Simulation summary

r2SCAN meta-GGA run on trigonal Ba2N2O12Si6Sr in P3, P = 3 GPa finished: unit cell dimension a = 7.423 angstrom, unit-cell parameter c = 6.244 angstrom, crystallographic density Dx = 4.184 g/cm3, average nearest-neighbour interatomic distance = 1.759 angstrom, shortest Si–neighbor distance in the first coordination shell = 1.582 angstrom, longest Si bond length in the first coordination shell = 1.726 angstrom
DFT (PBEsol) run on Ba4Zr3SnO12 in P4/mmm, -1% biaxial strain in the (001) plane finished: unit cell dimension a = 4.131 angstrom, unit-cell parameter c = 16.70 angstrom, crystallographic density Dx = 6.603 g/cm3, average nearest-neighbour interatomic distance = 2.236 angstrom, shortest Ba–neighbor distance in the first coordination shell = 2.907 angstrom, longest Ba bond length in the first coordination shell = 2.957 angstrom
DFT (PBEsol) run on Chevrel-phase Mo6S8Sn finished: unit cell dimension a = 9.059 angstrom, unit-cell parameter c = 11.33 angstrom, crystallographic density Dx = 5.882 g/cm3, average nearest-neighbour interatomic distance = 2.416 angstrom, shortest Mo–neighbor distance in the first coordination shell = 2.377 angstrom, longest Mo bond length in the first coordination shell = 2.751 angstrom; vs measured: a = 9.174, c = 11.367 Å (powder, diffraction)
DFT (PBE) run on cubic O3PbTi finished: unit cell dimension a = 3.969 angstrom, crystallographic density Dx = 8.051 g/cm3, average nearest-neighbour interatomic distance = 2.149 angstrom; vs measured: a = 3.961 Å (cubic perovskite); O3PbTi (tetragonal, P4mm): density 7.95 g/cm³ (single crystal, 293 K)